First-principles data

Task: estimate the PET-MAD-S 1.6 (machine-learned potential) result for Hf3ZrO8 (space group P-42m) (+1% uniaxial strain along [001]).
Answer: strain energy per atom 1.084 meV/atom and σ_uniaxial (tensile > 0) 2.988 GPa

Q: What does DFT-PBE give for GeSiO4 (space group P321)?
A: The theoretical lowest direct band-gap energy E_dir is 3.525 eV.

Task: estimate the r2SCAN+D3(BJ) result for cubic RuO4 (+2.4% biaxial strain in the (111) plane).
Answer: volume 15.0 Å³ per atom

In the lab, unstrained ZnS (phase not stated) shows a hole mass of 0.58 m_e.
Task: estimate the DFT-r2SCAN result for 8H-ZnS (space group P63mc) (+2.4% biaxial strain in the (0001) plane).
Answer: hole effective mass (harmonic mean over directions) 0.419 mₑ, strain energy per atom 10.92 meV/atom and mean in-plane stress σ∥ (positive = tensile) 3.665 GPa

Q: What does DFT-PBEsol give for TiBiFe2O6 (space group R3) (+4.5% biaxial strain in the (0001) plane)?
A: The volume is 11.6 Å³ per atom.

Q: What does DFT-PBEsol give for In2Al4N5P (space group P3m1) (-1% biaxial strain in the (0001) plane)?
A: The perpendicular strain ε⊥ along the (0001) normal is 0.691 %.

Q: What does DFT-PBEsol give for AlGaO3 (space group R-3)?
A: The electron band mass is 0.32 mₑ.

Task: estimate the DFT-r2SCAN result for LuNbO4 (space group P-4m2).
Answer: theoretical E_gap 1.78 eV

Task: estimate the SCAN result for B3 TiC.
Answer: theoretical lowest direct band-gap energy E_dir 0.684 eV

Q: What does EAM (force field) give for Fe3Pd4Pt (space group I4/mmm) (remark: without LO-TO splitting)?
A: The highest phonon wavenumber at q = 0 (without LO–TO splitting) is 238 cm^-1.

Task: estimate the DFT-PBE result for CoNi2Si6 (space group I4/mmm) (+1% uniaxial strain along [100]).
Answer: c-axis length 16.10 angstrom, crystal density 4.828 g/cm^3, average nearest-neighbor distance 2.327 angstrom, shortest center-to-vertex distance in the Si coordination polyhedron 2.320 angstrom, distance from silicon to the furthest atom in its first coordination sphere 2.727 angstrom and strain averaged over the two transverse directions -0.288 %

Q: What does PET-OMat-S (machine-learned potential) give for ScGe3B3 (space group R3m)?
A: The incompressibility is 87 GPa.

Task: estimate the PET-OMAD-S (machine-learned potential) result for In4GaSb5 (space group Imm2).
Answer: Debye temperature from elastic constants 196.6 K

Task: estimate the DFT-PBEsol result for NbVNi6 (space group C2/m) (-1% uniaxial strain along [001]).
Answer: distance from niobium to the furthest atom in its first coordination sphere 2.557 angstrom and strain averaged over the two transverse directions 0.391 %

Q: What does DFT-PBEsol give for TiTa (space group Cmmm) (-1% biaxial strain in the (010) plane)?
A: The density of states at the Fermi level is 1.771 states/eV per atom, the ⟨vF⟩ is 3.557 10⁵ m/s, the strain energy per atom is 1.974 meV/atom and the mean in-plane stress σ∥ (positive = tensile) is -1.831 GPa.

Q: What does DFT-PBE give for CuZn4 (space group C2/m) (+3% uniaxial strain along [100])?
A: The cell parameter a is 17.14 angstrom, the unit-cell edge length b is 2.726 angstrom, the c-axis length is 6.400 angstrom, the crystal density is 7.569 g/cm^3, the average nearest-neighbor distance is 2.626 angstrom and the shortest center-to-vertex distance in the Cu coordination polyhedron is 2.621 angstrom.

Q: What does PBE+D3(BJ) give for Al2SeS (space group P-6m2) (+2.25% biaxial strain in the (0001) plane) (remark: without LO-TO splitting)?
A: The highest phonon wavenumber at q = 0 (without LO–TO splitting) is 470 cm^-1.

Task: estimate the TPSS result for TiNiGeSi (space group Pm) (+1% uniaxial strain along [100]).
Answer: density of states within about 0.2 eV of the Fermi energy 0.579 states/eV per atom

Task: estimate the DFT-PBE result for Co2Hg3Cd (space group Cmmm).
Answer: magnetization M 0.00 Bohr magnetons per atom

Q: What does SevenNet-l3i5 (machine-learned potential) give for In2GaAlO6 (space group R3) (remark: without LO-TO splitting)?
A: The highest phonon wavenumber at q = 0 (without LO–TO splitting) is 638 cm^-1.

Q: What does DFT-r2SCAN give for BaPbHfZrO6 (space group Pmmm) (+2% uniaxial strain along [010], other dimensions held) (remark: doubtful)?
A: The electron band mass is 0.72 mₑ.

Task: estimate the AM05 result for LuPb2NbO6 (space group P4/mmm) (remark: doubtful: it includes the strain energy of another functional's geometry).
Answer: enthalpy of formation -2.30 eV per atom

Task: estimate the DFT-PBEsol result for Mg3Ti2O7 (space group Cmc21) (-1.2% biaxial strain in the (001) plane).
Answer: theoretical E_gap 2.86 eV

Experimentally, unstrained RhBi2 (P21/c) has a volume of 24.14 Å³/atom (diffraction).
Q: What does DFT-r2SCAN give for RhBi2 (space group P21/c) (+1.5% biaxial strain in the (001) plane)?
A: The volume is 25.3 Å³ per atom.